crystal, symmetry, functional, E_f [eV atom⁻¹], measured
H-lanthanum borate, "P21/m, No. 11", r2SCANh, -3.36, -
CaEuP2, P-62m, r2SCAN+rVV10, -1.30, -
sodium manganese sulfide (Na2MnS2), "Ibam, No. 72", r2SCAN, -1.27, -
ordered GeTe0.5S0.5, "Cm, No. 8", PBE, -0.14, -
O3-sodium chromite, -, r2SCAN+U+rVV10, -2.28, "formation enthalpy -876.5 kJ/mol (298 K, Kubaschewski's thermochemical tables)"
TiVAlN, P-3m1, r2SCAN, -1.08, -
ordered K0.5Na0.5Mn2As2, "P4/mmm, No. 123", r2SCAN, -0.59, -
intermetallic BaNi2Pb, "P4mm, No. 99", r2SCAN, -0.16, -